DFT results

- SnGe3S6Se2 in P1: PBEsol V/N 25 A^3/atom
- ScAlO3 (scandium orthoaluminate) in R3c: LDA frequency of the lowest Γ-point optical mode (negative values denote imaginary frequencies) 244.5 cm^-1, average ε∞ 4.225, static refractive index n(0) averaged over directions 2.055, birefringence (ne − no) -0.064
- GeC (germanium carbide) in P6_3/mmc, two-dimensional crystal, 1 layer: HSE06@PBE calculated lowest direct bandgap 2.842 eV
- Ti2CuAl intermetallic in Pmmm: SevenNet-l3i5 (machine-learned potential) V/N 15 A^3/atom
- tungsten zirconium sulfide (W3ZrS8) in P-6m2, point defect Bi_S (site 1 of 4), 1 in 24: PBE+D3(BJ) ΔE_sub 2.9 eV
- TaWS2Se2 in P-6m2, point defect Nb_Ta, 1 in 4: r2SCAN (remark: doubtful: it includes the strain energy of another functional's geometry) ΔE_sub 0.1 eV
- Fe2Ni3 in Immm, (001) surface, 19.0 Å film: LDA magnetization M 1.4 μB/atom
- Ga2PSb in P-4m2, neutral point defect Ga_P, 32-atom cell: PBE average outward displacement of the defect's nearest neighbors 0.062 Å, displacement d_max of the most displaced host atom 0.172 Å
- Ge2SeS in Pmc2_1: HSE06 (remark: doubtful: it includes the strain energy of another functional's geometry) ΔE_mix vs. Pnma GeSe and Pnma GeS 7.524 meV atom⁻¹
- K2Ag8Te3Se3 in Pmm2: PBEsol cell parameter a 4.289 Å, b-axis lattice constant 10.50 Å, unit-cell parameter c 8.681 Å, theoretical density 6.629 g/cm3, ⟨dNN⟩ 2.787 Å, mean bond length at the K site for 4-fold coordination 3.439 Å
- magnesium zinc oxide (MgZnO2) in R-3m, point defect Ga_Zn, 1 in 7: PBEsol cell parameter a 3.026 Å, unit-cell parameter c 14.70 Å, average of the 6 shortest interatomic distances from the doping site 2.082 Å, relative change in volume per atom 1.884 %
- (001) C49 titanium disilicide surface in Cmcm, 5.3 Å film: PBE near-Fermi-level density of states (DOS, window half-width ≈ 0.2 eV) 0.524 states/eV per atom
- manganese palladium germanide (MnPdGe) in P-62m, (10-10) face, 4.1 Å film: PBEsol near-Fermi-level density of states (DOS, window half-width ≈ 0.2 eV) 0.599 states/eV per atom, spin polarization near the Fermi level -28.94 %, highest spin magnetic moment among all atomic sites 3.730 μ_B
- wurtzite GaP in P63mc, (11-20) surface, 15.3 Å film: HSE06@PBE calculated lowest direct bandgap 2.403 eV; vs lab value: GaP (P63mc): band gap 2.19 eV (nanostructure, film, 10 K, photoluminescence excitation)
- (010) Ti2SiGe surface in C2/m, 5.5 Å film: PBE near-Fermi-level density of states (DOS, window half-width ≈ 0.2 eV) 0.927 states/eV per atom
- (010) Mg2ZnSi3N6 surface in Cm, 4.6 Å film: PW91 (remark: doubtful: it includes the strain energy of another functional's geometry) γ_surf 1.3 J/m2
- moganite (silicon(IV) oxide) in C2/c, (001) face, 10.3 Å film: PBEsol ⟨dNN⟩ 1.586 Å, z_max − z_min of the slab's atomic positions 9.084 Å, shortest interatomic distance d_min 1.538 Å
- Sc2O3 (scandium sesquioxide) in R-3c: r2SCAN E_form -3.8 eV atom⁻¹; vs lab value: Sc2O3 (cubic, Ia-3): formation enthalpy -3.955 eV/atom (298 K)
- (111) Cu3Au-type NaPb3 surface, 8.4 Å film: revPBE+D3(BJ) near-Fermi-level density of states (DOS, window half-width ≈ 0.2 eV) 0.306 states/eV per atom
- CdBe3SSe3 in R3m, Sb substituting for S, 1 in 4: PBEsol ΔE_sub 3.1 eV
- (11-20) Si3C surface in R3m, 3.4 Å film: LDA (remark: doubtful: it includes the strain energy of another functional's geometry) γ_surf 1.0 J/m2
- Al4Co intermetallic in P-1: PBE V/N 15 A^3/atom
- scandium indium oxide (ScInO3) in R3c, (11-20) face, 8.0 Å film: vdW-DF-cx ionization potential 6.4 eV
- (11-20) CuPt-ordered InGaSb2 surface, 6.7 Å film: PBEsol γ_surf 0.5 J/m2
- PbSiGe2 in R3m, (11-20) surface, 4.2 Å film: PBE calculated lowest direct bandgap 0.640 eV
- 3R-tungsten(IV) sulfide, two-dimensional crystal, 2 layers: HSE06@PBE calculated band gap 1.9 eV; vs lab value: WS2 (R3m): optical gap 2.02 eV (film, 1 layer, photoluminescence band centre)
- NbW2MoS8 in P3m1, In substituting for W (site 1 of 2), 1 in 6: LDA (remark: doubtful: it includes the strain energy of another functional's geometry) ΔE_sub 4.9 eV
- barium hafnium tin oxide (Ba3Hf2SnO9) in P4/mmm, point defect N_O (site 2 of 4), 11.1% N: PBEsol cell parameter a 4.153 Å, unit-cell parameter c 12.49 Å, average of the 2 shortest interatomic distances from the doping site 2.115 Å, relative change in volume per atom 1.274 %
- indium gallium sulfide (InGaS2) in R3m, two-dimensional crystal, 1 layer: HSE06@PBE (remark: doubtful) ionization potential 6.7 eV
- (110) CsCl-type caesium bromide surface in Pm-3m, 9.0 Å film: LDA+SOC ionization potential 5.3 eV; vs lab value: CsBr (Pm-3m): ionisation energy 7.29 eV (photoelectric threshold)
- Al3PAs2 in P3m1, neutral point defect V_Al (site 6 of 6), 36-atom cell: LDA (remark: doubtful) total magnetization of the cell 0.000 μ_B, highest spin magnetic moment among all atomic sites 0.000 μ_B
- PbSe in Cmcm, sheet, 4 layers: PBE0@PBE calculated band gap 2.0 eV; vs lab value: bulk PbSe (phase not stated): band gap 0.27 eV (bulk)